Simulation summary

| crystal | space group | system | method | remark | result | measured |
|---|---|---|---|---|---|---|
| GaAl<sub>4</sub>As<sub>4</sub>Sb | #160 | -2.4% biaxial strain in the (0001) plane | GFN1-xTB (tight binding) | - | energy relative to the unstrained cell 10.53 meV/atom; mean in-plane stress, positive in tension -3.225 GPa | - |
| cubic SrTiO3 | Pm-3m | +2% biaxial strain in the (110) plane | PBE | - | density 4.841 g/cm³; mean distance to the nearest neighbour 2.140 Å; shortest distance from Sr to its first shell of neighbours 2.754 Å; longest distance from Sr to its first shell of neighbours 2.843 Å; strain normal to the (110) plane -1.191 % | unstrained SrTiO3 (tausonite, cubic perovskite, Pm-3m): density 5.12 g/cm³ |
| In4NPAs2 | P-42m | - | PET-MAD-S 1.6 (machine-learned potential) | - | formation energy -0.20 eV/atom | - |
| Cs2FBr | R-3m | - | r2SCAN | without LO-TO splitting | highest zone-center phonon 152 cm-1 | - |
| Be<sub>3</sub>MgS<sub>3</sub>Se | #160 | - | r2SCANh | - | calculated smallest direct gap 3.521 eV | - |
| beta-strontium disilicide | #141 | - | PBEsol | - | density 3.604 g/cm³; mean distance to the nearest neighbour 2.601 Å; lattice constant a 4.391 Å; lattice constant c 13.74 Å; shortest distance from Sr to another atom 3.162 Å | density 3.51 g/cm³ (α-ThSi2 type, high-pressure high-temperature synthesised form, X-ray diffraction), a = 4.429, c = 13.842 Å (diffraction) |
| W<sub>2</sub>MoSi<sub>6</sub> | #21 | +2.4% biaxial strain in the (100) plane | PET-OMAD-S (machine-learned potential) | - | lowest optical phonon at the zone centre (negative if imaginary) 131.4 cm⁻¹ | - |
| spinel silicon nitride | - | at 16 GPa | PBE | - | volume 8.1 Å³/atom | Si3N4 (P63/m) at ambient pressure: volume 10.39 Å³/atom (150 K, diffraction) |
| RbCuSe | F-43m | - | r2SCAN | without LO-TO splitting | highest zone-center phonon 163 cm-1 | - |
| ω-tantalum | #191 | - | EAM (force field) | - | volume 18.0 Å³/atom | Ta (P-421m): volume 18.41 Å³/atom (diffraction) |
| L12-ordered CrPt<sub>3</sub> | - | - | r2SCAN | - | lowest optical phonon at the zone centre (negative if imaginary) 119.2 cm⁻¹ | - |
| Ge<sub>2</sub>Ga<sub>2</sub>O<sub>5</sub> | #164 | - | LDA | - | electron effective mass 0.94 m_e | - |
| Pb<sub>2</sub>ZrSnS<sub>6</sub> | #8 | - | MACE-MPA-0 (machine-learned potential) | doubtful: it relaxed to a cell whose proportions differ from the given one's by over 8% | shear modulus (Hill average) 12.99 GPa; Young's modulus (Hill average) 33.95 GPa; Poisson's ratio (Hill average) 0.307; longitudinal speed of sound in a polycrystal 3.114 km/s; transverse speed of sound in a polycrystal 1.645 km/s; elastic Debye temperature 179.8 K | - |
| Ag<sub>2</sub>GaAlS<sub>4</sub> | #40 | - | r2SCAN+rVV10 | - | formation energy -0.72 eV/atom | - |
| Ni<sub>2</sub>GeSi | #11 | at 8 GPa | PBE | - | lattice constant a 5.221 Å; lattice constant b 3.357 Å; lattice constant c 5.646 Å; density 7.319 g/cm³; mean distance to the nearest neighbour 2.290 Å; shortest distance from Ni to its first shell of neighbours 2.264 Å | - |
| Pb<sub>2</sub>BiTaO<sub>6</sub> | #38 | +1.6% biaxial strain in the (001) plane | SevenNet-0 (machine-learned potential) | - | energy relative to the unstrained cell 2.989 meV/atom; mean in-plane stress, positive in tension 1.688 GPa | - |
| SnGe7Si2 | R3m | +1.5% biaxial strain in the (0001) plane | PBE | - | volume 24.8 Å³/atom | - |
| Nb<sub>3</sub>Mo<sub>2</sub>CN<sub>4</sub> | #38 | +1.5% biaxial strain in the (001) plane | WC | - | density of states within about 0.2 eV of the Fermi level 0.217 states/eV per atom; energy relative to the unstrained cell 11.37 meV/atom; mean in-plane stress, positive in tension 11.20 GPa | - |
| Ge<sub>7</sub>Si | #156 | -0.75% uniaxial strain along [11-20] | PET-OMAD-S (machine-learned potential) | - | lowest optical phonon at the zone centre (negative if imaginary) 49.51 cm⁻¹ | - |
| Sn<sub>5</sub>Ge<sub>3</sub>O<sub>8</sub> | #8 | - | r2SCAN+rVV10 | - | electron effective mass 0.41 m_e | - |
| Ga<sub>3</sub>AlN<sub>4</sub> | #156 | -0.5% biaxial strain in the (0001) plane | GW (G0W0@PBEsol) | - | calculated band gap 3.84 eV | Al0.25Ga0.75N (alloy): optical gap 4.2 eV (film, nanostructure, 10 K, approximate absorption edge, waveguide layer in GaN quantum dot heterostructure, photoluminescence excitation) |
| PtFe | #221 | on the lattice of NiFe | LDA | - | density of states within about 0.2 eV of the Fermi level 1.385 states/eV per atom; mean Fermi velocity 3.969 10⁵ m/s; spin polarisation near the Fermi level -33.41 %; largest spin moment on one atom 1.857 μB | unstrained PtFe (P4/mmm): ordered moment 2.8 μB (for Fe) |
| AuO2 | Fm-3m | - | MACE-MPA-0 (machine-learned potential) | doubtful: it includes the strain energy of another functional's geometry | energy relative to the Cmcm structure 130.4 meV/atom | - |
| SrGaGeH | #156 | -1% biaxial strain in the (10-10) plane | PET-OMat-S+D3(BJ) (machine-learned potential) | - | energy relative to the unstrained cell 1.271 meV/atom; mean in-plane stress, positive in tension -1.135 GPa | - |